Calculated properties

Formula & Symmetry & System & Functional & Remark & Calculated electronic band gap [eV] & lab value \\
\hline
Fe7Al2 & P-3m1, #164 & +3.6% biaxial strain parallel to (0001), zero out-of-plane strain & r2SCAN+rVV10 & - & 0.00 & - \\
Ba4P2IBr & P2/m, #10 & - & LC-ωPBE & - & 6.41 & - \\
Ge5SSe3Te & R3m, #160 & +1% biaxial strain parallel to (0001), zero out-of-plane strain & HSE06 & - & 0.63 & - \\
ScSbTe & P4/nmm, #129 & - & HSE06 & - & 0.00 & - \\
InGaO3 & Cmc21 & +1.5% uniaxial strain along [100], other dimensions held & r2SCAN+D4 & - & 2.15 & unstrained InGaO3 (β-Ga2O3 type, C2/m): band gap = 3.3 eV (approximate) \\
NbV4Ge & Cmmm, #65 & - & HSE06 & - & 0.00 & - \\
KNaTiF6 & P312 & +3% biaxial strain in the (10-10) plane & LDA & - & 4.99 & - \\
cristobalite-type boron arsenate & I-4, #82 & +2.4% biaxial strain parallel to (110), zero out-of-plane strain & GW (G0W0 from r2SCAN) & - & 7.93 & - \\
BeGa2SiN4 & I-42m, #121 & - & LDA & - & 3.40 & - \\
YLuPSbO8 & I-4m2, #119 & lattice fixed to that of YLuPAsO8 & r²SCAN & - & 4.02 & - \\
dolomite-type BaB2SnO6 & - & - & DD-RSH-CAM & - & 8.02 & - \\
Sb2Se2Te & R-3m, #166 & -2% [11-20] uniaxial strain & HSE06+D3(BJ) & doubtful: the k-points may have missed a band edge, or a crossing of bands & 0.47 & - \\
NaMgAu2In2 & P-3m1, #164 & - & HSE06 & - & 0.00 & - \\
PbCd3Se3S & Cm & - & HSE06 & - & 2.07 & - \\
Sn3S2Se4 & P-3m1 & +3% biaxial strain in the (0001) plane & HSE12s & - & 1.51 & - \\
MoPdGe & P-62m, #189 & - & HSE06 & - & 0.00 & - \\
Ga4Al3N5AsP & Cm, #8 & - & mTASK & - & 0.00 & - \\
HgZn4Te5 & I-4m2, #119 & at a pressure of 8 GPa & TM & - & 1.51 & - \\
dilithium peroxide & C2/m, #12 & - & HSE06 & - & 5.05 & LiO (P63/mmc): optical gap = 3.0 eV (powder, 295 K, UV/Vis diffuse reflectance) \\
Ti4PtCu & Cmmm & - & r²SCAN & - & 0.00 & - \\
CoAgCu3 & R3m, #160 & - & HSE06 & - & 0.00 & - \\
Sc5Al2N7 & R-3m, #166 & (0001) biaxial strain, ε = +1.5% & HSE06 & - & 1.30 & - \\
CaIn2S3O & Cm, #8 & - & LDA & - & 1.47 & - \\
LaNi2In2B & P4/mmm, #123 & - & SOGGA & - & 0.00 & - \\